First-principles data

Calculations on Mn substituting for Sc (site 1 of 2) in Sc2InAlN4 (P2/m) (under -0.5% of biaxial strain in the (001) plane (on the ordered crystal's own axes), 1 in 8) with MACE-MPA-0 (machine-learned potential) yield a substitution energy of 3.30 eV. With PBE, we obtain for Al$_5$PAs$_4$ (I$\bar{4}$) (remark: doubtful) an electron effective mass of 0.32 electron masses. Calculations on the (100) surface of ThOSe (P4/nmm) (6.0 Å film) with PBEsol yield an ionization energy of 4.70 eV. With r2SCAN+rVV10, we obtain for Ta$_2$NbCN$_2$(010) surface (Amm2) (18.3 Å slab) a density of states within about 0.2 eV of the Fermi level of 0.323 states/eV per atom. With PBEsol, we obtain for ThRu$_2$Ge$_2$ (I4/mmm) a volume of 17.8 Å³ per atom. Calculations on Al$_5$GaSb$_6$(010) surface (Cm) (19.8 Å slab) with PBE yield an electron affinity of 4.04 eV. Calculations on a tin-for-molybdenum substitution in MoRuN$_2$ (P6$_3$/mmc) (doped with 25% tin) with PBE yield a density of states within about 0.4 eV of the Fermi level of 0.692 states/eV per atom. With PBE, we obtain for Al substituting for In in Pt5InP (P4/mmm) (1 in 4) a lattice constant a of 3.981 Å, a lattice constant c of 7.035 Å, a mean distance from the doped site to its 12 nearest neighbours of 2.813 Å and a change in volume per atom of -1.295 %. Calculations on a sheet of AlIn$_3$Ga$_2$Se$_6$ with HSE06 (remark: doubtful) yield an ionization energy of 6.34 eV. With PBEsol, we obtain for the (11-20) surface of ZnSiN2 (R-3m) (4.2 Å film) a mean distance to the nearest neighbour of 1.926 Å, a distance between the film's outermost nuclei of 2.989 Å and a shortest distance between two atoms of 1.841 Å. With PBE, we obtain for a (110) film of RuAl (roughly 11 Å in thickness, outermost Al sites occupied by Ti) a density of states within about 0.2 eV of the Fermi level of 0.710 states/eV per atom. Calculations on Na$_4$Cl$_3$F (Pm$\bar{3}$m) with PBE yield a computed band gap of 4.96 eV. With PBEsol, we obtain for MnVP$_2$(010) surface (Pmn2$_1$) (10.6 Å slab) (remark: doubtful) a work function of 4.85 eV. With PET-OMat-S (machine-learned potential), we obtain for a neutral vacant nitrogen site in Ga$_3$NO$_3$ (R$\bar{3}$m) (28 atoms per supercell, pure elements as reference) a formation energy of 2.74 eV. Calculations on a sheet of SnPtS$_4$ (P2/m) (2L) with r2SCAN+rVV10 yield an ionization energy of 6.38 eV. Calculations on Mg substituting for Cd in Zn3CdSe4 (P-43m) (1 in 4) with PBE yield a lattice constant a of 5.843 Å, a mean distance from the doped site to its 4 nearest neighbours of 2.573 Å and a change in volume per atom of -0.666 %. With LDA, we obtain for RuCo$_2$ (C2/m) (remark: doubtful: it includes the strain energy of another functional's geometry) a formation energy of 0.13 eV per atom. With r2SCAN+rVV10, we obtain for a neutral carbon self-interstitial in Ge$_7$C (C2/m) (32-site supercell) a density of states within about 0.4 eV of the Fermi level of 0.152 states/eV per atom. With PBE, we obtain for B20 MnSi(001) surface (4.5 Å slab) a work function of 4.43 eV. With PBE, we obtain for a bismuth-for-tin substitution in dolomite-type SrB$_2$SnO$_6$ (1 in every 4 substituted) a substitution energy of 2.49 eV. With PBEsol, we obtain for BaAg$_2$As$_2$ (I4/mmm) a volume of 22.7 Å³ per atom. Measurements on it find a volume of 23.02 Å³/atom (295 K, diffraction). With PBE, we obtain for CdZn3Se2Te2 (Cmm2) a lattice constant a of 8.580 Å, a lattice constant b of 8.620 Å, a lattice constant c of 6.060 Å, a density of 5.347 g/cm³, a mean distance to the nearest neighbour of 2.581 Å and a mean distance from Zn to its 4 nearest neighbours of 2.597 Å. With PBEsol, we obtain for Ti$_3$CrN$_4$ (P4/mmm) a density of states within about 0.4 eV of the Fermi level of 0.448 states/eV per atom, a spin polarisation near the Fermi level of 9.37 % and a largest spin moment on one atom of 1.903 μB. Calculations on Si$_2$CGe(11$\bar{2}$0) surface (P3m1) (3.4 Å slab) with PET-OMAD-S (machine-learned potential) yield a surface energy of 0.60 J/m².